Computed values

With PBEsol, we obtain for GaAlAs2 (space group R3m) (-0.8% biaxial strain in the (0001) plane) a cell length a of 3.980 Å, a unit-cell parameter c of 39.43 Å, a volumetric mass density of 4.542 g/cm³, an average distance from each atom to its closest neighbor of 2.443 Å, a distance from aluminum to the closest atom in its first coordination shell of 2.443 Å and a longest Al bond length in the first coordination shell of 2.461 Å.
Calculations on orthorhombic CoRuMoNb (space group Pmmm, No. 47) with PBE yield a cell length a of 3.717 Å, a unit-cell edge length b of 3.922 Å, a unit-cell parameter c of 3.958 Å, a volumetric mass density of 10.04 g/cm³, an average distance from each atom to its closest neighbor of 2.702 Å and a distance from cobalt to the closest atom in its first coordination shell of 2.702 Å.
With PBEsol, we obtain for rhombohedral PtNi (space group R3̄m, No. 166) a cell length a of 2.677 Å, a unit-cell parameter c of 12.55 Å, a volumetric mass density of 16.23 g/cm³ and an average distance from each atom to its closest neighbor of 2.601 Å.
With PBE+U, we obtain for triclinic V₂MnLi₆F₁₈ (space group P1, No. 1) a cell length a of 4.691 Å, a unit-cell edge length b of 8.560 Å and a unit-cell parameter c of 8.623 Å.
Calculations on orthorhombic NiTaP (space group Pnma, No. 62) with PBE yield a cell length a of 6.118 Å, a unit-cell edge length b of 3.576 Å and a unit-cell parameter c of 7.114 Å.
Calculations on monoclinic CrMoC₂Te₂ (space group P2/m, No. 10) with PBEsol yield a cell length a of 5.426 Å, a unit-cell edge length b of 3.131 Å, a unit-cell parameter c of 6.093 Å, a volumetric mass density of 7.311 g/cm³, an average distance from each atom to its closest neighbor of 2.155 Å and a β (conventional cell) of 110.4 °.
With PBE+U, we obtain for orthorhombic NiAg₂MgF₇ (space group Imma, No. 74) a cell length a of 7.269 Å, a unit-cell edge length b of 10.65 Å and a unit-cell parameter c of 7.421 Å.
In experiments on TiO2 (I41/amd), a = 3.785, c = 9.513 Å (anatase, powder, diffraction database) and the density is 3.899 g/cm³ (anatase, calculated from X-ray cell). Calculations on anatase titanium dioxide (space group I4₁/amd, No. 141) with PBE yield a cell length a of 3.803 Å, a unit-cell parameter c of 9.713 Å, a volumetric mass density of 3.777 g/cm³ and an average distance from each atom to its closest neighbor of 1.948 Å.
With PBEsol, we obtain for TaNb2CN2 (space group Immm) (+1.5% biaxial strain in the (001) plane) a cell length a of 3.165 Å, a unit-cell edge length b of 4.464 Å, a unit-cell parameter c of 9.245 Å, a volumetric mass density of 10.34 g/cm³, an average distance from each atom to its closest neighbor of 2.183 Å and a distance from tantalum to the closest atom in its first coordination shell of 2.191 Å.
Calculations on tetragonal SnPb₃Se₄ (space group P4/mmm, No. 123) with PBE yield a cell length a of 4.363 Å, a unit-cell parameter c of 12.39 Å, a volumetric mass density of 7.436 g/cm³ and an average distance from each atom to its closest neighbor of 3.071 Å.
Calculations on monoclinic ordered LiTa₀.₅Nb₀.₅O₃ (space group C2, No. 5) with PBEsol yield a cell length a of 5.040 Å, a unit-cell edge length b of 9.594 Å, a unit-cell parameter c of 5.045 Å, a volumetric mass density of 5.349 g/cm³ and an average distance from each atom to its closest neighbor of 1.978 Å.
Calculations on tetragonal MoHfK₂S₆ (space group P4/mmm, No. 123) (at 6 GPa) with r²SCAN yield a cell length a of 4.770 Å, a unit-cell parameter c of 9.489 Å, a volumetric mass density of 4.192 g/cm³, an average distance from each atom to its closest neighbor of 2.550 Å and an average distance from the Hf site to its 6 nearest neighbors of 2.407 Å.
Calculations on tetragonal Bi₄MnRuBa₂ (space group I4̄m2, No. 119) with PBE (remark: doubtful) yield a cell length a of 4.604 Å, a unit-cell parameter c of 23.55 Å, a volumetric mass density of 8.424 g/cm³, an average distance from each atom to its closest neighbor of 3.063 Å, a distance from bismuth to the closest atom in its first coordination shell of 2.692 Å and a longest Bi bond length in the first coordination shell of 3.256 Å.
With LDA, we obtain for trigonal AlIn₅As₆ (space group P3m1, No. 156) (-2.25% biaxial strain in the (0001) plane) a cell length a of 4.128 Å, a unit-cell parameter c of 21.00 Å, a volumetric mass density of 5.629 g/cm³, an average distance from each atom to its closest neighbor of 2.542 Å, a distance from indium to the closest atom in its first coordination shell of 2.569 Å and a longest In bond length in the first coordination shell of 2.618 Å.
Calculations on orthorhombic Al₃As₂Sb (space group Imm2, No. 44) (-2% biaxial strain in the (001) plane) with PBEsol yield a cell length a of 4.051 Å, a unit-cell edge length b of 12.14 Å, a unit-cell parameter c of 5.951 Å, a volumetric mass density of 4.000 g/cm³, an average distance from each atom to its closest neighbor of 2.478 Å and a distance from arsenic to the closest atom in its first coordination shell of 2.451 Å.
Experimentally, NaH4N3C3O4 (P-1) has a = 3.597, b = 9.126, c = 9.234 Å (on the paper's own axes). Calculations on triclinic NaH₄N₃C₃O₄ (space group P1̄, No. 2) (+2% uniaxial strain along [001]) with PBE+D3(BJ) yield a cell length a of 3.580 Å, a unit-cell edge length b of 9.031 Å, a unit-cell parameter c of 9.351 Å, a volumetric mass density of 1.885 g/cm³, an average distance from each atom to its closest neighbor of 1.225 Å and a distance from oxygen to the closest atom in its first coordination shell of 0.988 Å.